- tetragonal BiLa2(100) surface [I4/mmm, #139], 9.3 Å film: DFT-PBEsol theoretical band-gap energy 0.00 eV
- monoclinic AlGa3N4 [Cm, #8]: HSE06@PBE theoretical band-gap energy 3.49 eV [experiment: Al0.25Ga0.75N (alloy, amorphous): optical gap 4.1 eV (film, from transmission cutoff near 300 nm, UV-visible transmission)]
- 2H-GaS: GLLB-SC theoretical band-gap energy 2.59 eV [experiment: band gap 2.5 eV]
- orthorhombic PbSiCSn [Pmm2, #25], two-dimensional (2D) nanosheet, 3 layers: rev-vdW-DF2 theoretical band-gap energy 0.00 eV
- cubic SnAgLi2(110) surface [Fm-3m, #225], 4.5 Å film: DFT (LDA) theoretical band-gap energy 0.00 eV
- orthorhombic TiHfZr2O8 [Immm, #71]: AM05 theoretical band-gap energy 2.54 eV
- SrMgSe2 [P4/mmm], (110) surface, 11.8 Å film: HSE06@PBE theoretical band-gap energy 2.01 eV
- cubic SrTe2(001) surface [Pa-3, #205], 7.9 Å film: HSE06@PBE theoretical band-gap energy 2.37 eV
- Te3MoO12 [P4/mmm]: SCAN theoretical band-gap energy 0.00 eV
- orthorhombic AlCuCoTi(110) surface [Pmm2, #25], 6.5 Å film: DFT (LDA) theoretical band-gap energy 0.00 eV
- MoC, film, in (10-10) orientation,, about 8 Å thick: PBE+SOC theoretical band-gap energy 0.00 eV
- monoclinic ZrHfO4(100) surface [P2_1, #4], 10.1 Å film: HSE06@PBE theoretical band-gap energy 5.20 eV
- trigonal AlGaAsSb(11-20) surface [P3m1, #156], 4.2 Å film: LAK theoretical band-gap energy 1.90 eV
- Ga2SeS [P63mc]: revPBE+D3(BJ) theoretical band-gap energy 1.18 eV
- cubic AlSb(110) surface [F-43m, #216], 8.8 Å film: HSE06@PBE theoretical band-gap energy 1.36 eV [experiment: bulk AlSb (F-43m): band gap 1.6 eV]
- monoclinic Cu2Ni(100) surface [C2/m, #12], 11.4 Å film: DFT-PBE theoretical band-gap energy 0.00 eV
- trigonal Zn3MgS4(11-20) surface [P3m1, #156], 5.7 Å film: HSE06@PBE theoretical band-gap energy 4.05 eV [experiment: Zn0.75Mg0.25S (alloy, P63mc): band gap 3.95 eV (film, 300 K, optical transmission)]
- trigonal GaAuTe2(11-20) surface [P3m1, #156], 4.4 Å film: DFT (LDA) theoretical band-gap energy 1.40 eV
- hexagonal PdSe(10-10) surface [P6_3/mmc, #194], 13.3 Å film: DFT (LDA) theoretical band-gap energy 0.00 eV [experiment: PdSe (B34, P42/m): band gap 0.2 eV (polycrystal, thermal gap, n-type)]
- CdTe, film, in (110) orientation,, about 12 Å thick: DFT-PBE theoretical band-gap energy 1.24 eV
- CuBiOTe [P4/nmm], (100) surface, 4.0 Å film: DFT (LDA) theoretical band-gap energy 0.00 eV [experiment: bulk CuBiOTe (P4/nmm): band gap 0.4 eV (optical measurement)]
- rock-salt KCl [Fm-3m], (001) surface, 12.5 Å film: DFT-r2SCAN theoretical band-gap energy 5.81 eV [experiment: bulk KCl (NaCl type, Fm-3m): band gap 8.5 eV]
- monoclinic Ge2SSe [P2_1/m, #11], two-dimensional (2D) nanosheet, 3 layers: PBE0@PBE theoretical band-gap energy 2.14 eV [experiment: bulk Ge2SSe (alloy, Pnma): band gap 1.38 eV (polarised absorption and photoreflectance)]
- trigonal SnGe5C6 [P31m, #157]: DFT (LDA) theoretical band-gap energy 2.23 eV
- low quartz (SiO2), (0001) facet, 7.3 Å film: HSE06@PBE theoretical band-gap energy 5.53 eV [experiment: bulk SiO2 (quartz, P3121): band gap 9.0 eV (approximate)]
- monoclinic GaIn3Se4 [Pm, #6], two-dimensional (2D) nanosheet, 1 layer: HSEsol theoretical band-gap energy 2.39 eV
- wurtzite GaN [P6_3mc, #186]: HSE06@PBE theoretical band-gap energy 3.20 eV [experiment: band gap 3.4 eV (hexagonal)]
- cubic K2S [Fm-3m, #225]: HSE06@PBE theoretical band-gap energy 3.56 eV
- monoclinic As2S3 [P2_1/c, #14]: PBE+D3(BJ) theoretical band-gap energy 1.52 eV [experiment: band gap 2.5 eV (monoclinic)]
- MgGeO3 [C2/m]: HSE06@PBE theoretical band-gap energy 4.69 eV [experiment: MgGeO3 (Pbca): optical gap 5.68 eV (polycrystal, 295 K, diffuse reflectance)]
- CdInGaSe4 [I-4]: DFT-PBE theoretical band-gap energy 1.11 eV
- rhombohedral Bi2MnTe4 [R-3m, #166], two-dimensional (2D) nanosheet, 2 layers: PBE+D3(BJ) theoretical band-gap energy 0.46 eV [experiment: Bi2MnTe4 (R-3m): band gap 0.06 eV (film, 2 layers, 7 eV laser ARPES)]